A sheet of WZrS3Te was studied in DFT (r2SCAN) (remark: doubtful), where its E_vac − E_F equals 5.4 eV.

Within DFT-PBE, the neutral Zr vacancy in tetragonal ZrOSe [P4/nmm, #129] (24-atom supercell, referenced to the pure elements) (remark: doubtful: it includes the strain energy of another functional's geometry) is found to have a formation energy of 8.0 eV.

Substitutional Mn on the Fe site in C15 HfFe2 (25% Mn substitution) was studied in SCAN, where its DOS near E_F (about ±0.4 eV) equals 0.596 states/eV per atom, its spin polarization near the Fermi level equals 4.09 %, its net spin magnetisation per cell equals 7.175 Bohr magnetons and its maximum local spin moment equals 2.596 Bohr magnetons.

vacancy-ordered double perovskite Cs2PtCl6 [Fm-3m] was studied in r2SCAN+SOC, where its E_form equals -1.5 eV atom⁻¹.

Within r2SCAN+rVV10, a sheet of orthorhombic TlI (thickness of 2 layers) is found to have an E_vac − E_CBM of 2.6 eV. When TlI (Cmcm) is measured, the electron affinity is 3 eV (p-type).

Li3Ag3Sn2 [Pmmm] was studied in PET-OMAD-S (machine-learned potential), where its Hill shear modulus equals 20.10 GPa, its VRH-averaged elastic modulus E equals 52.20 GPa and its Poisson's ratio (Hill) equals 0.299.

Within DFT-PBEsol, trigonal TaWN2 [P3m1, #156] is found to have an E_form of -0.5 eV atom⁻¹.

Within DFT (r2SCAN), the neutral Li vacancy (next to 5 Li and 3 Sn) in rhombohedral Li5Sn2 [R-3m, #166] (periodic cell with 28 atoms) is found to have an avg. 1NN radial relaxation around the defect (+ outward, − inward) of -0.152 Å and a largest displacement of a host atom of 0.242 Å.

Within r2SCAN+D3(BJ), rhombohedral CdCl2 [R-3m, #166] is found to have a computed maximum gap around the Fermi energy of 4.044 eV and a computed energy gap between occupied and unoccupied states of 4.044 eV. In the lab, CdCl2 (R-3m) shows a band gap of 6.4 eV (single crystal, near-normal-incidence reflectance).

triclinic CaCd3C4O12 [P-1, #2] was studied in DFT (r2SCAN) (remark: doubtful: the cell and its end members may not have kept one structure), where its energy relative to the composition-weighted average of CaCO3 and CdCO3 in their Pnma forms equals -0.800 meV/atom.

Within DFT-PBE, rhombohedral ordered GaP0.25As0.75 [R3m, #160] ((0001) biaxial strain ε = -0.5% (a {111} plane of the underlying cubic structure)) is found to have an a-axis lattice constant of 4.001 Å and a cell length c of 39.44 Å.

Within DFT (LDA), the (111) surface of L12 MnPt3 [Pm-3m] (6.7 Å film) is found to have a DOS near E_F (about ±0.2 eV) of 1.225 states/eV per atom, a spin polarization near the Fermi level of 16.53 % and a maximum local spin moment of 3.654 Bohr magnetons.

Sn2Si6C7Ge [P3m1] was studied in MACE-MPA-0 (machine-learned potential), where its Hill shear modulus equals 81.34 GPa, its VRH-averaged elastic modulus E equals 206.4 GPa, its c11 equals 245.8 GPa, its c12 equals 76.93 GPa, its c13 equals 94.81 GPa and its c33 equals 333.6 GPa.

Within optB88-vdW, the neutral Nb vacancy in orthorhombic Nb2MoSi6 [C222, #21] (periodic cell with 36 atoms) is found to have a DOS near E_F (about ±0.4 eV) of 0.297 states/eV per atom.

Within PBE0@PBE, a sheet of monoclinic ordered Mo0.5W0.5Te2 [C2/m, #12] (thickness of 2 layers) is found to have a computed minimum direct energy gap of 2.084 eV.

Within DFT-PBEsol, a (110)-oriented surface of zinc-blende TiC (14.9 Å slab) is found to have a mean nearest-neighbour (NN) spacing of 2.002 Å, a height difference between the highest and lowest nuclei in the film of 13.15 Å and a smallest interatomic separation of 1.961 Å.

Substitutional N in a sheet of C (on 1 of 32 sublattice sites) was studied in DFT-PBEsol, where its a-axis lattice constant equals 2.456 Å, its thickness between the outermost atoms equals 0.000 Å, its doped-site bond distance d_avg, averaged over the 3 nearest neighbours equals 1.407 Å and its areal strain based on area per atom equals -0.411 %.

Within DFT-PBEsol, Zn substituting for Mg (site 2 of 3) in MgSi [P-1] (1 in 18) is found to have a DOS near E_F (about ±0.4 eV) of 0.280 states/eV per atom.

A (100)-oriented surface of monoclinic Au4O3S3 [C2, #5] (8.6 Å slab) was studied in DFT (LDA), where its ionization energy equals 6.2 eV.

The (11-20) surface of w-BN [P63mc] (11.5 Å film) was studied in PET-OMat-S (machine-learned potential), where its surface energy γ equals 2.3 J m⁻².

Within DFT-PBEsol, the neutral Ta vacancy in perovskite KTaO3 (periodic cell with 35 atoms) is found to have a net spin magnetisation per cell of 5 Bohr magnetons and a maximum local spin moment of 0.421 Bohr magnetons.

A sheet of trigonal PbBr2 [P-3m1, #164] (1 monolayer) was studied in rev-vdW-DF2, where its mean nearest-neighbour (NN) spacing equals 3.058 Å, its thickness between the outermost atoms equals 3.407 Å and its a-axis lattice constant equals 4.398 Å.

trigonal Tl2TiF6 [P-3m1, #164] was studied in SCAN, where its V/N equals 16 Å^3/atom.

rhombohedral ordered Mg0.6Zn0.4O [R-3m, #166] was studied in DFT-PBE, where its a-axis lattice constant equals 3.034 Å and its cell length c equals 37.00 Å.

Within r2SCAN+D3(BJ), the (11-20) surface of ferroelectric LiTaO3 [R3c] (10.3 Å film) is found to have an ionization energy of 7.3 eV.

The neutral Se vacancy (next to 3 Ti) in trigonal ordered Hf0.5Ti0.5Se2 [P-3m1, #164] (periodic cell with 24 atoms) was studied in r2SCAN+D3(BJ), where its avg. 1NN radial relaxation around the defect (+ outward, − inward) equals 0.302 Å and its largest displacement of a host atom equals 0.322 Å.

rhombohedral ordered In0.4Ga0.4Al0.2P [R3m, #160] was studied in revPBE+D3(BJ) (remark: doubtful: it includes the strain energy of another functional's geometry), where its E_form equals -0.3 eV atom⁻¹.

Within PET-OMat-S (machine-learned potential), the neutral Cl self-interstitial in B1 RbCl (Rb-rich environment, 32 atoms per supercell) is found to have a formation energy of 4.1 eV.

Within DFT (r2SCAN), the neutral C vacancy in rhodochrosite (MnCO3) (periodic cell with 40 atoms) is found to have a net spin magnetisation per cell of 2 Bohr magnetons and a maximum local spin moment of 4.268 Bohr magnetons.

A (001)-oriented surface of tetragonal CaMoO4 [I41/a, #88] (13.8 Å slab) was studied in DFT (LDA), where its surface energy γ equals 0.7 J m⁻².

rock-salt NbC [Fm-3m, #225] was studied in DFT-PBE, where its DOS near E_F (about ±0.2 eV) equals 0.356 states/eV per atom and its mean magnitude of the group velocity on the Fermi surface equals 8.254 10⁵ m/s.

rhombohedral ordered Ga0.5Al0.5P0.5Sb0.5 [R3m, #160] was studied in DFT-PBEsol, where its a-axis lattice constant equals 4.099 Å and its cell length c equals 20.19 Å.